In4Pd5Ni (space group C2/m) by GGA-PBEsol → volume per atom 18.2 Å³ per atom
pyrite-type PbO2, under biaxial strain of +1% in the (001) plane by MACE-MPA-0 (machine-learned potential) → volume per atom 13.7 Å³ per atom [expt.: unstrained PbO2 (P42/mnm): volume 13.88 Å³/atom (diffraction)]
SrCa4Ag5 (space group P4/mmm) by r2SCAN meta-GGA → volume per atom 26.0 Å³ per atom
Al5Sb3Te3 (space group Pmm2), +1% biaxial strain in the (001) plane by HSE06 hybrid DFT → volume per atom 31.3 Å³ per atom